DFT results

According to r2SCAN meta-GGA, TiMn3Co4 (space group Im-3m) has a mean atomic volume of 12.0 A^3/atom.
According to r2SCAN meta-GGA, cesium tetrafluoroberyllate (space group #62) has a magnetic moment per atom of 0.00 Bohr magnetons per atom.
At the r2SCAN+D4 level, phosphorus trichloride (space group #62) shows a mean atomic volume of 28.3 A^3/atom.
According to r2SCAN meta-GGA, LiNiCrO4 (space group #74) has a crystal density of 4.53 g/cm3, an E_coh of 4.84 eV atom⁻¹ and a density of states at the Fermi energy of 0.322 per eV per atom.
According to r2SCAN+rVV10, CdAs (space group #14) has a compression modulus of 59 GPa.
At the r2SCAN+U level, CaCoO3 (space group #14) shows a crystal density of 4.56 g/cm3 and a formation energy ΔE_cp relative to the most competing phases of 82 meV atom⁻¹.
At the r2SCAN meta-GGA level, α-BaCu2Se2 shows a crystal density of 6.47 g/cm3, a formation energy ΔE_cp relative to the most competing phases of 1 meV atom⁻¹ and an E_coh of 4.03 eV atom⁻¹.
According to r2SCANh, lithium aluminum disulfide (space group #115) has a computed VBM–CBM gap of 4.34 eV.
At the r2SCAN meta-GGA level, Na2CoOTe (space group Ima2) shows a magnetic moment per atom of 0.00 Bohr magnetons per atom.
According to r2SCAN meta-GGA, AgScSe2 (space group #166) has a mean atomic volume of 22.9 A^3/atom.
According to r2SCAN meta-GGA, AgSnF6 (space group #2) has a mean atomic volume of 14.5 A^3/atom. Experimentally, it has a volume of 14.73 Å³/atom (diffraction).
At the r2SCAN+U+rVV10 level, manganese dioxide (space group #60) shows a magnetic moment per atom of 0.00 Bohr magnetons per atom.